Compound & Space group & System & observed & Functional & Remark & Result \\
\hline
MoNbSe$_{4}$ & - & point defect $\mathrm{V_{Mo}}^{0}$ in a sheet, calculated in a cell of 36 atoms & - & DFT-r2SCAN & - & work function 5.6 eV \\
KAlS2 & C2/c & neutral K vacancy, 32-atom cell & - & optPBE-vdW & - & theoretical widest gap near the Fermi level 3.578 eV; theoretical gap between filled and empty levels 0.000 eV \\
(10$\bar{1}$0)-oriented rhombohedral Pd$_{2}$BaGe surface & R$\bar{3}$m, no. 166 & 12.6 Å thick film & - & DFT-PBEsol & - & surface energy 1.1 J/m2 \\
monoclinic InCdCsP$_{2}$ & C2/m, no. 12 & point defect $\mathrm{Se_{P}}$ (3-fold site), sublattice concentration 1/12 & - & BEEF-vdW & - & theoretical widest gap near the Fermi level 0.564 eV; theoretical gap between filled and empty levels 0.000 eV \\
BaSrTe2 & P4/mmm & - & - & DFT-HSE06 & - & energy of formation -2.0 eV/atom \\
(110)-oriented monoclinic Bi$_{2}$In$_{2}$Au$_{3}$ surface & C2/m, no. 12 & 8.1 Å thick film & - & optB88-vdW & doubtful: it includes the strain energy of another functional's geometry & surface energy 0.7 J/m2 \\
(100)-oriented tetragonal PtRh$_{3}$ surface & I4/mmm, no. 139 & 3.8 Å thick film & - & DFT-HSE06 & - & theoretical band gap 0.0 eV \\
orthorhombic AuPdRhZr & Pmmm, no. 47 & point defect $\mathrm{V_{Pd}}^{0}$, supercell size: 32 atoms, reference: pure elements & - & MACE-MPA-0 (machine-learned potential) & - & defect formation energy 1.9 eV \\
monoclinic Si$_{7}$C$_{3}$ & Cm, no. 8 & point defect $\mathrm{Sb_{Si}}$ (site 4 of 7), sublattice concentration 1/21 & - & DFT-HSE06 & - & density of states within about 0.4 eV of the Fermi level 0.087 states/eV per atom \\
monoclinic Hf$_{8}$CN$_{5}$ & Cm, no. 8 & point defect $\mathrm{O_{i}}^{0}$, calculated in a cell of 28 atoms & - & DFT-HSE06 & - & density of states within about 0.4 eV of the Fermi level 0.334 states/eV per atom \\
hexagonal nickel selenide & P6$_{3}$/m, no. 176 & - & NiSe (phase not stated): formation enthalpy -14.1 kcal/mol, or -0.306 eV/atom (298 K) & DFT-HSE06 & doubtful: it includes the strain energy of another functional's geometry & energy of formation -0.2 eV/atom \\
rhombohedral Zr$_{3}$N$_{2}$ & R$\bar{3}$c, no. 167 & point defect $\mathrm{V_{N}}^{0}$, 30-atom simulation cell, Zr-rich chemical potentials & - & LAK & doubtful: it includes the strain energy of another functional's geometry & defect formation energy 0.0 eV \\
Ca3MgAg2 & P4/mmm & - & - & DFT-r2SCAN & - & theoretical band gap 0.0 eV \\
(11$\bar{2}$0)-oriented rhombohedral Ge$_{3}$C surface & R$\bar{3}$m, no. 166 & 5.4 Å thick film & - & DFT-PBEsol & - & surface energy 0.5 J/m2 \\
InGa2Al3As6 & R3 & Si substituting for As (site 2 of 4), 1 in 24 & - & DFT-HSE06 & doubtful: it includes the strain energy of another functional's geometry & substitution energy 2.5 eV \\
tetragonal Ni$_{2}$PtCo$_{3}$Fe$_{4}$ & P4mm, no. 99 & - & - & DFT-PBEsol & - & energy of formation 0.0 eV/atom \\
hexagonal Co$_{7}$Rh & P$\bar{6}$m2, no. 187 & point defect $\mathrm{Al_{Co}}$ (site 1 of 3), sublattice concentration 1/21 & - & r2SCAN-L & doubtful: it includes the strain energy of another functional's geometry & substitution energy -0.8 eV \\
hexagonal Al$_{2}$Pt$_{3}$Sc & P6$_{3}$/mmc, no. 194 & point defect $\mathrm{Sc_{Al}}^{0}$, calculated in a cell of 48 atoms & - & DFT-r2SCAN & - & mean outward shift of the defect site's first shell of neighbours 0.061 Å; largest shift of a host atom 0.095 Å \\
orthorhombic MnCu$_{2}$GeS$_{4}$ & Fmm2, no. 42 & - & MnCu2GeS4 (Pmn21): ordered moment 4.3 μB (for Mn, neutron diffraction) & optPBE-vdW & - & density of states within about 0.4 eV of the Fermi level 0.151 states/eV per atom; spin polarisation near the Fermi level 24.48 %; largest spin moment on one atom 4.051 μB \\
triclinic RbCN$_{5}$O$_{2}$ & P1, no. 1 & point defect $\mathrm{Na_{Rb}}$, sublattice concentration 1/4 & - & DFT-HSE06 & doubtful: it includes the strain energy of another functional's geometry & substitution energy 0.7 eV \\
rhombohedral RuRbCl$_{6}$ & R$\bar{3}$m, no. 166 & point defect $\mathrm{O_{Cl}}$, sublattice concentration 1/24 & - & DFT-PBEsol & - & substitution energy 0.4 eV \\
B2 nickel monoaluminide & - & point defect $\mathrm{Cr_{Ni}}$, 12.5% Cr doping & - & DFT-r2SCAN & - & density of states within about 0.4 eV of the Fermi level 0.403 states/eV per atom; spin polarisation near the Fermi level 7.58 %; net spin moment of the cell 3.424 μB; largest spin moment on one atom 2.958 μB \\
(11$\bar{2}$0)-oriented hexagonal IrRu$_{3}$ surface & P$\bar{6}$m2, no. 187 & 5.4 Å thick film & - & vdW-DF-cx & doubtful: it includes the strain energy of another functional's geometry & surface energy 4.1 J/m2 \\
monoclinic Au$_{2}$AgNa$_{3}$C$_{6}$ & C2/m, no. 12 & - & - & DFT-PBEsol & - & energy of formation 0.4 eV/atom \\